orthorhombic KTeF₅ (potassium pentafluorotellurate) (Pbcm) by r²SCAN => calculated least direct gap 6.06 eV
tetragonal Cu₂Be₂Te₃ (I4̄m2) by HSE06+D3 => calculated least direct gap 1.83 eV, density 6.29 g/cm³, energy above competing phases 118 meV/atom
rhombohedral CsLaTe₂ (R3̄m) by HSE06 => calculated least direct gap 2.73 eV
Pb2I3Br (P3m1) by HSE06 => calculated least direct gap 2.95 eV
cubic RbMgBO₃ (P2₁3) by r²SCAN => calculated least direct gap 5.27 eV
LiCl·H2O (P2/c) by r²SCAN => calculated least direct gap 6.21 eV
tetragonal Pb₂Cd₃Cl₂F₈ (I4/mmm) by r2SCAN+rVV10 => calculated least direct gap 2.55 eV
α-lead tin fluoride (P4/nmm) by r2SCAN+rVV10 => calculated least direct gap 3.79 eV; vs measured: PbSnF4 (fluorite, Fm-3m): band gap = 3.5 eV (quenched to room temperature)
monoclinic Rb₂In₂HfO₆ (C2/m) by HSE06 => calculated least direct gap 4.29 eV
T2-MgAl₂C₂ by r²SCAN => calculated least direct gap 3.39 eV
TlPb2O2Br (P4mm) by HSE06+D3 => calculated least direct gap 1.99 eV, density 8.76 g/cm³, energy above competing phases 36 meV/atom
NaNdTi2O6 (Pmn21) by HSE06 (remark: 4f levels left out) => calculated least direct gap 3.91 eV
bixbyite indium(III) oxide (Ia3̄) by HSE06 => calculated least direct gap 2.60 eV; vs measured: band gap = 2.6 eV
CdTeO4 (P2/c) by HSE06 => calculated least direct gap 2.76 eV
double perovskite Ba₂ZnUO₆ by HSE06 => calculated least direct gap 3.62 eV
GaAlS3 (Cc) by HSE06 => calculated least direct gap 3.47 eV
triclinic AgSnF₇ (P1̄) by HSE06 => calculated least direct gap 3.21 eV
HfTeO4 (P21/c) by r2SCAN+D4 => calculated least direct gap 4.23 eV
orthorhombic NaTaMoO₆ (Ima2) by r2SCAN+U => calculated least direct gap 3.32 eV
monoclinic Li₃TaO₄ (lithium orthotantalate) (P2/c) by r2SCAN+rVV10 => calculated least direct gap 5.07 eV; vs measured: Li3TaO4 (alloy, Fm-3m): smallest direct gap = 4.95 eV (diffuse reflectance)
trigonal CsDy(SO₄)₂ (P3̄m1) by HSE06 (remark: 4f levels left out) => calculated least direct gap 7.41 eV
trigonal K₂Si₄O₉ (potassium tetrasilicate) (P3̄) by HSE06 => calculated least direct gap 6.43 eV
rhombohedral CsSmS₂ (R3̄m) by HSE06 (remark: 4f levels left out) => calculated least direct gap 3.38 eV
orthorhombic BiCl₃ (bismuth chloride) (Fddd) by HSE06 => calculated least direct gap 4.38 eV
rhombohedral Ba₃AgTaO₆ (R3̄c) by HSE06 => calculated least direct gap 4.35 eV
LiYTe2 (P3m1) by HSE06 => calculated least direct gap 2.96 eV
CdAl2Se4 (Fd-3m) by HSE06 => calculated least direct gap 2.44 eV; vs measured: CdAl2Se4 (I-4): band gap = 2.95 eV (single crystal, 295 K, transmittance and reflectance)
rhombohedral Y₂GeI₂ (R3m) by HSE06 => calculated least direct gap 0.84 eV
double perovskite Cs2NaScCl6 (Fm-3m) by HSE06 => calculated least direct gap 5.55 eV
scheelite-type zirconium silicate by HSE06 => calculated least direct gap 6.08 eV
orthorhombic RbGeI₃ (rubidium germanium iodide) (P2₁2₁2₁) by HSE06 => calculated least direct gap 1.80 eV
Bi2O2S (Pnnm) by HSE06 => calculated least direct gap 2.04 eV